Simulation summary

r2SCAN+rVV10 gives Ba2SnSe2S2 [#11] a volume per atom of 30.7 Å3/atom.
r2SCAN+rVV10 gives ordered Hg0.4Cd0.4Zn0.2Se [#119] a volume per atom of 27.3 Å3/atom.
r2SCAN predicts that Cu[B(OH)4]Cl [#85] has a volume per atom of 9.7 Å3/atom. When it is measured, the volume is 9.67 Å³/atom (diffraction).
r2SCAN+rVV10 gives InGa2As3 [#9] a volume per atom of 24.2 Å3/atom.
r2SCAN+rVV10 predicts that IrTe2 [P-3m1] has a volume per atom of 24.4 Å3/atom. Measurements on IrTe2 (C2) find a volume of 23.77 Å³/atom (100 K, diffraction).
r2SCAN gives BiCu2O2(PO4) [#62] a volume per atom of 11.9 Å3/atom. In the lab, BiCu2O2(PO4) (Pnma) shows a volume of 11.86 Å³/atom (diffraction).
r2SCAN+U predicts that BaMo2O2(P2O7)2 [#14] has a volume per atom of 13.3 Å3/atom. Experiment gives it a volume of 13.17 Å³/atom (diffraction).
r2SCAN+rVV10 predicts that Ge3As2Te6 [#160] has a volume per atom of 27.6 Å3/atom.
r2SCAN+rVV10 gives Y2TeS2 [#71] a volume per atom of 29.9 Å3/atom.
r2SCAN predicts that lanthanum selenite (La2(SeO3)3) [#62] has a volume per atom of 15.4 Å3/atom. Measurements on La2(SeO3)3 (Pnma) find a volume of 15.13 Å³/atom (300 K, diffraction).
r2SCAN predicts that LiSr2Fe2N3 [C2/c] has a volume per atom of 15.3 Å3/atom.
r2SCAN predicts that BiNbO4 [C2/c] has a volume per atom of 13.2 Å3/atom. In experiments on BiNbO4 (P-1), the volume is 13.55 Å³/atom (diffraction).
r2SCAN+rVV10 predicts that Hg2SnGeAs4 [I-4] has a volume per atom of 26.5 Å3/atom.
r2SCAN predicts that polonium dioxide (PoO2) [#225] has a volume per atom of 13.5 Å3/atom. When PoO2 (Fm-3m) is measured, the volume is 15.33 Å³/atom (diffraction).
r2SCAN+rVV10 gives ThSbTe [#129] a volume per atom of 29.8 Å3/atom.
r2SCAN gives AgPS [#62] a volume per atom of 20.8 Å3/atom.
r2SCAN+rVV10 gives SrThBr6 [Pmma] a volume per atom of 29.8 Å3/atom.
r2SCAN gives BABF (BaAl(BO3)F2) [#176] a volume per atom of 12.1 Å3/atom. In the lab, it shows a volume of 12.12 Å³/atom (diffraction).
r2SCAN+rVV10 gives EuAl2Cl8 [P2/c] a volume per atom of 26.9 Å3/atom.
r2SCAN+U predicts that K2MnF4 [I4/mmm] has a volume per atom of 16.4 Å3/atom.
r2SCAN gives PtAlO4 [#109] a volume per atom of 9.9 Å3/atom.
r2SCAN gives D019 Mn3Ga [P63/mmc] a volume per atom of 14.5 Å3/atom.
r2SCAN gives ordered Sn0.25Ge0.75 [#115] a volume per atom of 25.8 Å3/atom.
r2SCAN gives V3B2 [P4/mbm] a volume per atom of 9.8 Å3/atom. Experiment gives V3B2 (P4/mbm) a volume of 10.02 Å³/atom (diffraction).